First-principles data

Within PBEsol, AgCo4Ni3 in No. 156 is found to have a cell parameter a of 2.521 Å, a c-axis lattice parameter of 16.36 Å, a ρ of 9.589 g/cc, a mean nearest-neighbour distance of 2.444 Å, a shortest Ag nearest-neighbour distance of 2.521 Å and a maximum distance from Ag to its first-shell neighbors of 2.727 Å. Ni5Cu in No. 187 was studied in r2SCAN, where its cell parameter a equals 2.459 Å, its c-axis lattice parameter equals 12.25 Å, its ρ equals 9.242 g/cc and its mean nearest-neighbour distance equals 2.456 Å. Within r2SCAN, LaTa2Ge2 in I4/mmm is found to have a cell parameter a of 4.115 Å, a c-axis lattice parameter of 12.22 Å, a ρ of 10.37 g/cc and a mean nearest-neighbour distance of 2.771 Å. Within r2SCAN+D3(BJ), Sn4S4SeTe3 in No. 156 ((0001) biaxial strain, ε = +2%) is found to have a cell parameter a of 3.915 Å, a c-axis lattice parameter of 24.81 Å, a ρ of 5.368 g/cc, a mean nearest-neighbour distance of 2.730 Å, a shortest Sn nearest-neighbour distance of 2.638 Å and a maximum distance from Sn to its first-shell neighbors of 2.897 Å. Within r2SCAN, La2Rh2SiGeN2 in No. 74 is found to have a cell parameter a of 5.664 Å, a b-axis length of 5.678 Å, a c-axis lattice parameter of 16.79 Å, a ρ of 7.535 g/cc, a mean nearest-neighbour distance of 2.103 Å and a shortest Si nearest-neighbour distance of 1.766 Å. ScHf2Fe9 in No. 166 (uniaxial strain ε = -3% along [0001]) was studied in PBEsol, where its cell parameter a equals 4.837 Å, its c-axis lattice parameter equals 22.65 Å, its ρ equals 9.820 g/cc, its mean nearest-neighbour distance equals 2.452 Å, its shortest Hf nearest-neighbour distance equals 2.749 Å and its maximum distance from Hf to its first-shell neighbors equals 3.201 Å. β-copper gallium oxide (uniaxial strain ε = -2.4% along [001]) was studied in r2SCAN, where its cell parameter a equals 5.385 Å, its b-axis length equals 6.589 Å, its c-axis lattice parameter equals 5.311 Å, its ρ equals 5.826 g/cc, its mean nearest-neighbour distance equals 1.877 Å and its shortest O nearest-neighbour distance equals 1.848 Å. In the lab, CuGaO2 (Pna21) shows a = 5.46, b = 6.61, c = 5.274 Å (293 K, synchrotron powder X-ray diffraction, on the paper's own axes). In the lab, unstrained CuGaO2 (R-3m) shows a density of 6.034 g/cm³ (X-ray). Within PBEsol, ZrVCu2Ge4 in No. 99 is found to have a cell parameter a of 3.675 Å, a c-axis lattice parameter of 8.825 Å, a ρ of 7.797 g/cc and a mean nearest-neighbour distance of 2.544 Å. Within r2SCAN+D3(BJ), Zr2Sn3S2Se8 in P3m1 is found to have a cell parameter a of 3.783 Å, a c-axis lattice parameter of 30.70 Å, a ρ of 5.390 g/cc and a mean nearest-neighbour distance of 2.669 Å. Within r2SCAN, Ruddlesden–Popper Sr3V2O7 is found to have a cell parameter a of 3.851 Å, a c-axis lattice parameter of 20.15 Å, a ρ of 5.300 g/cc and a mean nearest-neighbour distance of 2.090 Å. When it is measured, a = 3.839, c = 20.25 Å (tetragonal, polycrystal, powder X-ray diffraction). B20 chromium monogermanide (noncoplanar tetrahedral spin state) was studied in PBEsol, where its cell parameter a equals 4.691 Å, its ρ equals 8.021 g/cc and its mean nearest-neighbour distance equals 2.366 Å. When CrGe (FeSi type, P213) is measured, a = 4.78 Å. Within r2SCAN, PdCo3GeSi3 in No. 146 (external pressure of 20 GPa) is found to have a cell parameter a of 6.208 Å, a c-axis lattice parameter of 7.809 Å, a ρ of 8.413 g/cc, a mean nearest-neighbour distance of 2.298 Å, a shortest Pd nearest-neighbour distance of 2.371 Å and a maximum distance from Pd to its first-shell neighbors of 2.745 Å.